Simulation summary

With r²SCAN, we obtain for BeCaSi2As4 in I-4 a density of 3.675 g/cm³, a mean distance to the nearest neighbour of 2.413 Å, a lattice constant a of 5.866 Å, a lattice constant c of 10.64 Å and a mean distance from the Ca site to its 4 nearest neighbours of 2.766 Å.

With PBEsol, we obtain for LiZrPtGa in F-43m an elastic constant C44 of 103.6 GPa, a Poisson's ratio (Hill average) of 0.290, a longitudinal speed of sound in a polycrystal of 4.924 km/s, a transverse speed of sound in a polycrystal of 2.679 km/s and an elastic Debye temperature of 357.5 K.

Calculations on AlMo2WC2 in P6_3/mmc with SevenNet-0 (machine-learned potential) yield a bulk modulus of 163 GPa.

With HSE12, we obtain for Ta4CuNiAl4 in Amm2 a density of states within about 0.2 eV of the Fermi level of 0.450 states/eV per atom.

With rVV10, we obtain for Ag2TeF6 in R-3 a shear modulus (Hill average) of 7.54 GPa, a Young's modulus (Hill average) of 20.89 GPa, an elastic constant C11 of 71.40 GPa, an elastic constant C12 of 48.43 GPa and an elastic constant C13 of 21.63 GPa.

With r²SCAN, we obtain for AuLaSe2 in C2/m a lowest optical phonon at the zone centre (negative if imaginary) of 42.68 cm⁻¹, a mean electronic relative permittivity of 6.995 and a long-wavelength refractive index (mean over directions) of 2.645.

Calculations on D022 vanadium trialuminide (-1.6% strain applied along the [100] axis) with HSE06 yield an energy relative to the unstrained cell of 2.347 meV/atom and a uniaxial stress, positive in tension of -3.244 GPa.

Calculations on SnAg4Au in C2/m with r2SCAN+rVV10 yield an energy of formation of -0.03 eV/atom.

With r²SCAN, we obtain for ordered LiAl0.5In0.5Se2 in I-4 a density of 3.959 g/cm³, a mean distance to the nearest neighbour of 2.461 Å, a lattice constant a of 5.931 Å, a lattice constant c of 11.24 Å and a mean distance from the In site to its 4 nearest neighbours of 2.598 Å.

Calculations on MoVP2 in P-3m1 with optB88-vdW yield an energy of formation of -0.72 eV/atom.

Calculations on AlAg in Cmcm with HISS+SOC yield a calculated band gap of 0.00 eV.

With PET-OMAD-S (machine-learned potential), we obtain for SnAl2ZnAs4 in I-42m a volume of 24.0 Å³/atom.

With HSE06, we obtain for Al4CuAg in P3m1 a calculated band gap of 0.00 eV.

Calculations on ordered Ga0.8Al0.2P0.2As0.8 in R3m with GFN1-xTB (tight binding) (remark: without LO-TO splitting) yield a top optical phonon of 396 cm-1.

With PET-OMAD-S (machine-learned potential), we obtain for Sc2PBi in P6_3/mmc (biaxially strained by +1.5% in the (11-20) plane) (remark: without LO-TO splitting) a top optical phonon of 338 cm-1.

Calculations on GaTlLi2S4 in I-4 with r2SCAN+D4 (remark: doubtful: it includes the strain energy of another functional's geometry) yield an energy of formation of -1.04 eV/atom.

With PBEsol, we obtain for Ni2PdCo in R3m (biaxially strained by -1.2% in the (0001) plane) (remark: without LO-TO splitting) a top optical phonon of 308 cm-1.

With HISS, we obtain for VSeBr in P2_1/m (at 2 gigapascals) a largest spin moment on one atom of 2.099 μB.

Calculations on AlWO4 in C2/m (biaxially strained by +1% in the (010) plane) with r²SCAN yield a lowest optical phonon at the zone centre (negative if imaginary) of 155.9 cm⁻¹.

Calculations on Cs2PoBr2Cl4 in I4/mmm with PBEsol yield a static permittivity of 8.2.

Calculations on ScRbTe2 in P6_3/mmc (biaxially strained by -0.8% in the (0001) plane) with DD-PBE0 yield a calculated smallest direct gap of 2.205 eV.

Calculations on Hf2N2S in P-3m1 with PBEsol yield an elastic constant C33 of 281.5 GPa, an elastic constant C44 of 103.4 GPa, a Poisson's ratio (Hill average) of 0.290, a longitudinal speed of sound in a polycrystal of 5.474 km/s, a transverse speed of sound in a polycrystal of 2.976 km/s and an elastic Debye temperature of 411.3 K.

Calculations on PtIrLa in Imma with r²SCAN yield a density of 15.01 g/cm³, a mean distance to the nearest neighbour of 2.891 Å, a lattice constant a of 5.448 Å, a lattice constant b of 5.502 Å, a lattice constant c of 7.769 Å and a mean distance from the Pt site to its 6 nearest neighbours of 2.736 Å.

With MS-PBEl, we obtain for SnFeF6 in R-3 (remark: doubtful: it includes the strain energy of another functional's geometry) an energy of formation of -2.19 eV/atom.

Calculations on LaAuSO2 in P21 (-3.6% biaxial strain in the (001) plane, other dimensions held) with GW (G0W0 from PBE) yield a calculated band gap of 2.54 eV.

With rVV10, we obtain for RhClIBr in C2 (remark: doubtful) a hole mass (harmonic mean over directions) of 3.132 m_e.

With PBEsol, we obtain for Nb3HfCN3 in Pm-3m a bulk modulus of 320 GPa.

With OFR2, we obtain for AlB2-type scandium diboride in P6/mmm a volume of 10.0 Å³/atom. When it is measured, the volume is 10.08 Å³/atom (diffraction).

With optB88-vdW, we obtain for GaPdBa in P4/nmm a density of states within about 0.2 eV of the Fermi level of 0.704 states/eV per atom.

Calculations on NbKSe2 in P6_3/mmc with PBEsol yield an energy of formation of -1.05 eV/atom.

With HSE06, we obtain for PtPdTi6 in Pm-3 (biaxially strained by +2.25% in the (110) plane) (remark: without LO-TO splitting) a top optical phonon of 303 cm-1.

With r²SCAN, we obtain for Sn2NbHf3 in Amm2 an energy of formation of -0.27 eV/atom.